Relaxed structures from a DFT study of interstitial As in Si3N4 (P31c)

They can include metastable forms and reference structures, such as a clean host or a free molecule. Learned potentials proposed many of the starting structures, and made any amorphous part.

A periodic cell (AsN48Si36, charge -3), relaxed in r2SCAN:
85
Lattice="3.8763 -6.7139 5.6197 -7.7525 0 5.6197 -3.8763 -6.7139 -5.6197" pbc="T T T"
N -3.957 -6.694 -3.999
N -2.877 -8.77 -2.652
N -6.392 -6.645 -2.613
N -2.668 -4.605 -2.595
N -5.06 -9.309 -1.285
N -8.794 -6.441 -1.283
N -5.614 -4.385 -1.281
N -1.154 -2.67 -1.282
N -1.694 -11.132 -1.212
Si -3.607 -8.383 -1.162
N -3.922 -6.677 -1.154
N -1.041 -6.398 -1.211
Si -5.558 -6.113 -1.186
Si -2.567 -5.589 -1.168
Si -6.169 -9.573 0.013
N -0.002 -8.954 0.036
Si -8.012 -7.271 0.015
Si -5.222 -3.283 -0.012
Si -2.304 -2.882 -0.013
Si -1.36 -9.995 0.057
Si -0.224 -7.257 0.057
N -2.599 -8.777 0.189
N -6.358 -6.716 0.206
N -2.674 -4.554 0.204
N -5.271 -8.968 1.385
N -8.985 -6.797 1.386
N -5.016 -4.083 1.524
N -1.711 -2.304 1.522
Si 0.268 -11.728 1.64
N -1.24 -10.85 1.569
Si -10.378 -7.797 1.588
Si -2.539 -7.802 1.64
Si -5.441 -7.262 1.587
N -1.026 -6.933 1.568
N -3.82 -6.66 1.621
Si -3.526 -4.976 1.646
Si -1.687 -0.567 1.647
N -4.001 -11.115 2.543
N -7.762 -4.623 2.543
N 0.126 -4.412 2.542
Si -4.183 -12.801 2.801
Si -2.411 -10.533 2.811
Si -5.532 -10.011 2.826
As -7.756 -8.953 2.825
Si -7.952 -6.501 2.828
Si -0.165 -6.08 2.81
Si -6.209 -3.938 2.801
Si 1.848 -3.637 2.828
Si -9.06 -3.537 2.811
Si -1.244 -3.411 2.8
N -6.477 -11.536 2.966
N -2.657 -8.821 3.025
N 1.44 -6.724 3.025
N -6.159 -6.555 2.966
N -2.56 -4.576 3.007
N -6.559 -2.214 3.008
N -0.992 -6.38 4.338
N -5.531 -4.398 4.336
N -5.023 -9.334 4.408
Si -2.517 -5.565 4.433
Si -7.438 -1.758 4.434
Si -6.448 -12.362 4.458
Si -3.559 -8.417 4.451
N -3.823 -6.7 4.465
Si -5.457 -6.119 4.457
Si 2.242 -6.144 4.452
N -3.879 -2.24 5.247
N -0.002 -8.954 5.278
Si -0.234 -7.269 5.608
Si -5.208 -3.305 5.634
Si -6.174 -9.611 5.677
N -6.61 -11.292 5.81
N -2.609 -8.841 5.824
N -6.303 -6.793 5.81
N 1.398 -6.752 5.826
N -2.639 -4.569 5.825
N -6.515 -2.151 5.825
N -5.132 -4.384 7.006
N -1.031 -7.046 7.143
N -5.491 -9.079 7.188
N -3.86 -6.796 7.241
Si -3.57 -5.092 7.207
Si -2.547 -7.893 7.266
Si -5.489 -7.334 7.26
N -3.892 -6.773 10.086
